{"compound": "Sn4Hf3GeN8", "space_group": "Pm", "system": "+1% biaxial strain in the (100) plane, other dimensions held", "method": "LDA", "computed lowest direct bandgap [eV]": 1.698}
{"compound": "TiPbO3", "space_group": "Amm2", "method": "GW (G₀W₀@PBE)", "computed lowest direct bandgap [eV]": 3.967}
{"compound": "rock-salt ZnO", "space_group": "Fm-3m", "system": "+1.6% biaxial strain in the (001) plane, other dimensions held", "method": "PBE+D3(BJ)", "computed lowest direct bandgap [eV]": 1.833, "expt.": "unstrained ZnO (adamantine, P63mc): band gap 3.3 eV (300 K)"}
{"compound": "NbTaO5", "space_group": "Pm", "system": "+2% strain along [001], no Poisson relaxation", "method": "PBE", "computed lowest direct bandgap [eV]": 2.730}
{"compound": "Ga4SbP3As2", "space_group": "Cm", "system": "under biaxial strain of +2% in the (001) plane", "method": "PBEsol", "remark": "doubtful: the gap is so narrow that the bands may be crossed or inverted", "computed lowest direct bandgap [eV]": 0.491}
{"compound": "TiZrHf2S8", "space_group": "P2/m", "system": "+3% uniaxial deformation along [010]", "method": "GW (G₀W₀@PBE)", "computed lowest direct bandgap [eV]": 1.409}
{"compound": "InGaN2", "space_group": "P3m1", "system": "-0.75% biaxial strain in the (0001) plane", "method": "HSE06@PBE", "computed lowest direct bandgap [eV]": 1.480, "expt.": "In0.5Ga0.5N (alloy, wurtzite, P63mc): band gap 1.75 eV (film, 295 K, optical absorption)"}
{"compound": "SnGeSeS3", "space_group": "P1", "system": "-1.5% uniaxial deformation along [001]", "method": "r2SCANh", "computed lowest direct bandgap [eV]": 2.813}
{"compound": "Ga2InAlAs4", "space_group": "P-4m2", "system": "-1.5% uniaxial deformation along [110]", "method": "PBE", "computed lowest direct bandgap [eV]": 0.489}
{"compound": "antifluorite K2O", "system": "+0.8% uniaxial deformation along [111]", "method": "TPSS", "computed lowest direct bandgap [eV]": 2.755}
{"compound": "SnGeSeTe", "space_group": "Pmc21", "method": "GW (G₀W₀@PBE)", "computed lowest direct bandgap [eV]": 0.878}
{"compound": "TiSr2GeO6", "space_group": "Fm-3m", "system": "constrained to the Sr2HfGeO6 lattice", "method": "r2SCAN", "computed lowest direct bandgap [eV]": 2.910}
{"compound": "Al3GaPSb3", "space_group": "Cm", "method": "LAK", "computed lowest direct bandgap [eV]": 0.852}
{"compound": "Cs3RbLi2In2F12", "space_group": "R3m", "method": "r2SCAN+rVV10", "computed lowest direct bandgap [eV]": 6.256}
{"compound": "Sn2Ba3O7", "space_group": "I4/mmm", "method": "PBE", "computed lowest direct bandgap [eV]": 2.227}
{"compound": "SrSc2ZrO6", "space_group": "R32", "method": "HSE06", "computed lowest direct bandgap [eV]": 4.628}
{"compound": "CuKH2O2", "space_group": "C2", "method": "HSE06", "computed lowest direct bandgap [eV]": 4.459}
{"compound": "ZnSO4", "space_group": "F-43m", "method": "PBE0@PBE", "computed lowest direct bandgap [eV]": 7.276}
{"compound": "AlGa2N3", "space_group": "P3m1", "method": "PBE", "computed lowest direct bandgap [eV]": 2.336, "expt.": "AlGa2N3 (alloy, P63mc): band gap 4.09 eV (film, photoluminescence peak)"}
{"compound": "4H-SiC", "space_group": "P63mc", "system": "under biaxial strain of +1% in the (0001) plane", "method": "HSE06@PBE", "computed lowest direct bandgap [eV]": 4.422, "expt.": "unstrained SiC (3C, F-43m): smallest direct gap 6.0 eV (298 K)"}
{"compound": "ZrPbLa2O6", "space_group": "R-3", "method": "r2SCAN0", "computed lowest direct bandgap [eV]": 4.621}
{"compound": "MgZnO2", "space_group": "R3m", "system": "+1.2% uniaxial strain along [11-20]", "method": "HSE06@PBE", "computed lowest direct bandgap [eV]": 3.307, "expt.": "MgZnO2 (alloy, P63mc): band gap 4.5 eV (film)"}
{"compound": "In2AlP3", "space_group": "I-4m2", "method": "PBE", "computed lowest direct bandgap [eV]": 1.151}
{"compound": "ZnGeN2", "space_group": "P3m1", "method": "HSE06", "computed lowest direct bandgap [eV]": 0.532, "expt.": "ZnGeN2 (Pna21): band gap 3.4 eV (vapor-liquid-solid grown, photoluminescence)"}
{"compound": "CuAu-ordered AlGaN2", "system": "-1.5% uniaxial deformation along [001]", "method": "GW (G₀W₀@PBE)", "computed lowest direct bandgap [eV]": 4.157}
{"compound": "TiZrPb2O6", "space_group": "Pmm2", "system": "under biaxial strain of +1.5% in the (001) plane", "method": "LDA", "remark": "doubtful: the cells may differ in a second way, such as a distortion that only some of them made, so their differences needn't come from the stated change", "computed lowest direct bandgap [eV]": 2.619}
{"compound": "Mg3PAs", "space_group": "Cmme", "method": "GW (G₀W₀@PBE)", "computed lowest direct bandgap [eV]": 1.206}
{"compound": "BaCaZr2O6", "space_group": "P4/mmm", "method": "LAK", "computed lowest direct bandgap [eV]": 4.261}
{"compound": "rhombohedral LaGaO3", "space_group": "R-3c", "system": "-1.5% biaxial strain in the (0001) plane", "method": "PBEsol", "computed lowest direct bandgap [eV]": 4.173, "expt.": "unstrained LaGaO3 (Pnma): band gap 4.4 eV"}
{"compound": "Zr2S3Se", "space_group": "P3m1", "system": "constrained to the Sn2S3Se lattice", "method": "PBE+D3(BJ)", "computed lowest direct bandgap [eV]": 1.050}
{"compound": "Al2GaInP4", "space_group": "R3m", "system": "under biaxial strain of -2% in the (0001) plane", "method": "r2SCAN+D4", "computed lowest direct bandgap [eV]": 1.896}
{"compound": "Zr2PbCdS6", "space_group": "Pmm2", "method": "HSE06@PBE", "computed lowest direct bandgap [eV]": 1.818}